DFT results

formula	symmetry	system	method	remark	volume [A^3/atom]	experiment
Ga3TiPt4Ge4	P-43m	-	DFT-PBEsol	-	18	-
anti-NiAs-type NbN	-	-	r2SCAN+rVV10	doubtful: the pseudopotential, basis or grid may have caused an error	11	volume 10.55 Å³/atom (diffraction)
KNbO3	Amm2	+2.4% biaxial strain in the (001) plane	DFT-r2SCAN	-	13	unstrained KNbO3 (Amm2): volume 12.94 Å³/atom (diffraction)
Ba2SrRuO6	I4/m	-1% biaxial strain in the (001) plane	SOGGA11	not the ground state	16	-
Cs5AuO2Te	P4/mmm	-	DFT (LDA)	-	35	-
AcKSeTe	R3m	-	DFT-PBEsol	-	37	-
InSeH	P1	-	rev-vdW-DF2	-	25	-
beta-GaN	-	under biaxial strain of -1.6% in the (001) plane	DFT-r2SCAN	-	11	unstrained GaN (P63mc): volume 11.52 Å³/atom (diffraction)
Mo3WTa	I4mm	-	AM05	-	16	-
TlAgCs2Cl6	Fm-3m	-	r2SCANh	-	30	-
Ta2K2SeS3	P3m1	-	DFT-r2SCAN	-	21	-
Ti2C	P42/mnm	-	DFT-PBEsol	-	13	-
Na2FrAsS4	I-42m	-	DFT-PBEsol	-	28	-
InCa2PN4	Pmn21	-	MACE-MPA-0 (machine-learned potential)	-	15	-
B4P2BiSb	P-4m2	-	PBEsol+D3	-	15	-
Mn2SrSb2	P-3m1	under biaxial strain of +1% in the (0001) plane	SevenNet-l3i5 (machine-learned potential)	not the ground state	29	-